First-principles data

According to r2SCAN, Ge3 O8 Pt1 (#12) has a B_0 of 251 GPa.
At the r2SCAN level, Ba13 Hg2 Te13 (#139) shows a magnetization M of 0.00 μB per atom.
According to r2SCAN, N4 Na6 W1 (10-10) (#186) has an ionisation energy of 2.16 eV.
At the r2SCAN level, Br2 Ir1 La2 (0001) (#164) (slab: large) shows a r²SCAN ΔE_ads(H) of -0.43 eV, a CO adsorption energy (r2SCAN) of -0.03 eV and a r2SCAN adsorption energy of H relative to that of CO of -0.41 eV.
At the r2SCAN level, Co3 Ir5 (#15) shows a shear modulus G of 137 GPa and a Young's modulus of 356 GPa.
At the r²SCAN+D4 level, Hf2ZrSe6 (P-3m1) shows a heat of formation of -1.55 eV/atom.
At the r²SCAN+U level, Mn2 O5 Sr2 (#55) shows a maximum atomic magnetic moment μ_max of 3.19 μ_B, a magnetisation μ_0M of 0.00 T and a FM stabilisation energy against the most favourable competing order of -44 meV per magnetic atom. In experiments on Mn2 O5 Sr2 (Pbam), the ordered moment is 3.44 μB (for Mn, at 20 K, by neutron diffraction, on a powder).
At the r2SCAN level, O6 Pt1 Sr4 (#167) shows a B_0 of 105 GPa.